Simulation summary

## cesium cadmium phosphide CsCdP [No. 194]
r²SCAN results
modulus of elasticity in shear: 20 GPa
Young's modulus E: 49 GPa

## NiPa2O6 [P42/mnm]
r²SCAN+U results
formation enthalpy: -3.27 eV/atom

## cesium gold antimonide Cs2AuSb [No. 63]
r²SCAN results
formation enthalpy: -0.64 eV/atom

## cesium scandium vanadium fluoride Cs2ScVF6 [No. 139]
r²SCAN+U results
volume: 18.9 Å³/atom

## silver(II) oxide (AgO) [No. 84]
r²SCAN results
formation enthalpy: -0.14 eV/atom
measured: Ag2O2 (P21/c): formation enthalpy = -24.3 kJ/mol, or -0.063 eV/atom (single crystal, 298 K)

## Ca2H3Br [No. 166]
r²SCAN+rVV10 results
formation enthalpy: -0.98 eV/atom

## iron(II) sulfide (FeS) [No. 160]
r²SCAN results
volume: 16.4 Å³/atom
measured: FeS (P-62c): volume = 15.10 Å³/atom (diffraction)

## Lu-Zr-Ga compound LuZr5Ga4 [No. 83]
r²SCAN results
net magnetization: 0.08 μB/atom

## copper(II) hexafluorozirconate (CuZrF6) [No. 139]
r²SCAN results
computed band gap: 1.21 eV

## NbVF7 [R3]
r²SCAN+U results
largest atom-resolved magnetic moment: 2.20 μB
saturation magnetic polarisation Js: 0.29 T
min(E_non-FM) − EFM: 1 meV per magnetic atom

## Rb3Lu3Te2S4 [No. 166]
r²SCAN+rVV10 results
net magnetization: 0.00 μB/atom

## FrCaI3 [Pnma]
r²SCAN+rVV10 results
ρ: 4.85 g/cc